Calculated properties

Q: What does DFT (PBEsol) give for Hf2SiGeO8 (space group Cmmm)?
A: The calculated energy band gap is 1.58 eV.

Task: estimate the HSE06 hybrid DFT result for Mo2S3Se (space group P21/m).
Answer: calculated energy band gap 1.36 eV
Experiment gives Mo2S3Se (alloy, P63/mmc) an optical gap of 1.79 eV (1 layer, photoluminescence).

Task: estimate the HSE06@PBE result for the (110) surface of zinc-blende GaP (space group F-43m) (9.6 Å film).
Answer: calculated energy band gap 1.58 eV
Experimentally, bulk GaP (F-43m) has a band gap of 2.26 eV (300 K).

Task: estimate the HSE06 hybrid DFT result for a (100) slab of HgGeSe2 (space group Pmn21) (3.9 Å thick) (remark: doubtful).
Answer: calculated energy band gap 0.80 eV

Q: What does HSE06@PBE give for a 2D form of MoSSe (space group P-3m1) (1L)?
A: The calculated energy band gap is 2.26 eV.
Experiment gives MoSSe (P3m1) an optical gap of 1.78 eV (film, 1 layer, 0 K, photoluminescence of the neutral exciton).

Task: estimate the PBE0 result for Pb4HfZrTi2O12 (space group Imm2).
Answer: calculated energy band gap 4.06 eV

Q: What does DFT (PBE) give for ordered CdSe0.5Te0.5 (space group R3m)?
A: The calculated energy band gap is 0.17 eV.

Task: estimate the DFT (PBE) result for a (100) slab of ordered AlP0.8As0.2 (space group I-4) (13.2 Å thick).
Answer: calculated energy band gap 0.48 eV

Q: What does r2SCAN meta-GGA give for MgS (magnesium sulfide) (space group P42/mnm)?
A: The calculated energy band gap is 4.21 eV.

Task: estimate the r2SCAN meta-GGA result for a (11-20) slab of Cd5S3SeTe (space group R3m) (6.4 Å thick).
Answer: calculated energy band gap 1.95 eV

Q: What does DFT (PBE) give for a (10-10) slab of alpha-Na2MgPb (13.4 Å thick)?
A: The calculated energy band gap is 0.00 eV.
Experimentally, bulk Na2MgPb (P63/mmc) has a band gap of 0 eV (metallic, no gap).

Q: What does PW91 give for a 2D form of NbWS2Se2 (space group Cm) (1L)?
A: The calculated energy band gap is 0.00 eV.

Task: estimate the DFT (PBEsol) result for CaZnO2 (space group R-3m).
Answer: calculated energy band gap 2.25 eV

Task: estimate the HSE06@PBE result for a (100) slab of Cd3SeS2 (space group Imm2) (6.3 Å thick).
Answer: calculated energy band gap 2.52 eV

Q: What does r2SCAN meta-GGA give for a (010) slab of TiS2 (titanium disulfide) (space group Pca21) (11.8 Å thick)?
A: The calculated energy band gap is 0.50 eV.
Experimentally, bulk TiS2 (CdI2 type, P-3m1) has a band gap of 0.3 eV (single crystal).

Task: estimate the DFT (PBE) result for a (11-20) slab of In3GaAlSb5 (space group R3m) (9.0 Å thick).
Answer: calculated energy band gap 0.77 eV